DFT results

At the MACE-MPA-0+D3(BJ) (machine-learned potential) level, Ga3AlGe2O10 (space group Cm) shows a G_VRH of 78.16 GPa, a VRH Young's modulus of 205.1 GPa, a highest zone-center phonon frequency of the computed cell of 835.0 1/cm, a ΔH_mix relative to Ga2GeO5 (Cmcm) and Al2GeO5 (Cmcm) of 4.941 meV atom⁻¹, a Poisson's ratio (Voigt–Reuss–Hill average) of 0.312 and a longitudinal sound velocity vl (polycrystalline) of 7.366 km s⁻¹.
According to HSE06, a Ge-for-Li substitution in LiNbO3-type lithium tantalate (1 out of 8) has a computed widest band gap in the vicinity of the Fermi level of 3.109 eV and a computed occupied-unoccupied gap of 0.000 eV. In experiments on undoped LiTaO3 (R3c), the band gap is 4.7 eV.
According to HSE06, the (100) surface of alpha-TeO2 (space group P41212) (7.3 Å film) has a computed E_gap of 4.25 eV. In experiments on bulk TeO2 (P41212), the band gap is 3.58 eV (powder, 295 K, diffuse reflectance).
According to PET-OMat-S (machine-learned potential), Au3Cu8 (space group C2/m) has a formation enthalpy of -0.04 eV atom⁻¹.
At the r²SCAN level, a Hf-for-La substitution in MoLa2MgO6 (space group R-3) (1 out of 6) shows an a-axis lattice constant of 5.628 Å, a c-axis lattice parameter of 13.71 Å, a ⟨dNN⟩ (dopant site, 3-fold coordination) of 2.071 Å and a volume change per atom of -0.104 %.
According to rMS-RPBEl, Mo substituting for Ti in Ti2Nb3Ge3 (space group P63/mcm) (1 in 8) (remark: doubtful: it includes the strain energy of another functional's geometry) has a substitution energy E_sub of 0.57 eV.
According to HSE06, the (10-10) face of Zr7Hf2 (space group P-62m) (thickness t = 7.5 Å) has a density of states within about 0.2 eV of the Fermi energy of 1.240 states/eV per atom.
According to r2SCAN+rVV10, a Co-for-Ni substitution (site 1 of 2) in CsNiF3 (cesium nickel fluoride) (space group R3m) (1 out of 6) has a net spin magnetic moment per cell of 5 Bohr magnetons and a highest spin moment of any atom of 2.669 Bohr magnetons.
At the r²SCAN level, Li6P2Te7Se (space group Pm) shows a direction-averaged hole mass mh (harmonic mean) of 0.892 m_e, a G_VRH of 7.95 GPa, a VRH Young's modulus of 21.24 GPa, a highest zone-center phonon frequency of the computed cell of 392.3 1/cm, a Poisson's ratio (Voigt–Reuss–Hill average) of 0.336 and a longitudinal sound velocity vl (polycrystalline) of 2.899 km s⁻¹.
At the vdW-DF3-opt2 level, Al2CuTi3 (space group P2/m) shows a density of states within about 0.4 eV of the Fermi energy of 0.969 states/eV per atom.
At the PBEsol level, the (11-20) face of RhCsSe2 (space group R3m) (thickness t = 5.8 Å) shows a computed minimum vertical band gap of 0.216 eV.
At the PET-OMat-S (machine-learned potential) level, Hf4S (space group P2/c) shows a mean atomic volume of 21.3 Å³ per atom.